Computed values

In₃Al₂PSb₄ [R3m], +3% (0001) biaxial strain by HSE06 → calculated E_g^dir 0.229 eV
CdIn₄P₄Se [R3m] by WC → calculated E_g^dir 0.467 eV
SrPdBi₂O₆ [R3] by DSH → calculated E_g^dir 2.834 eV
PbSnS₂ [Amm2] by DD-r2SCANH → calculated E_g^dir 1.386 eV
zinc-blende MgSe [F-43m], +1.6% biaxial strain in the (001) plane by HSE06 → calculated E_g^dir 3.530 eV; vs observed: unstrained MgSe (zinc blende, F-43m): band gap 4.05 eV (300 K)
Na₃ReO₄ [I-42m] by r2SCAN+D3(BJ) → calculated E_g^dir 2.169 eV
CdSiN2 [I-4m2], on the lattice of CdCN2 by HSE06 (remark: doubtful) → calculated E_g^dir 1.107 eV
Ge3Sb2Se2Te4 [R3m] by HSE12s → calculated E_g^dir 0.330 eV
CsRb₂Bi [Fm-3m] by HSE12s → calculated E_g^dir 0.818 eV
hexagonal gallium sesquisulfide, (0001)-plane biaxial strain: +2%, cell clamped out of plane by HSE06 → calculated E_g^dir 2.879 eV; vs observed: unstrained Ga2S3 (monoclinic, Cc): band gap 3.05 eV (single crystal, 300 K, thermoreflectance)
InGa₂Sb₃ [I-4m2], external pressure of 1 GPa by HSE06 → calculated E_g^dir 0.618 eV
GeSn2S5Se [P3m1] by HSEsol → calculated E_g^dir 1.452 eV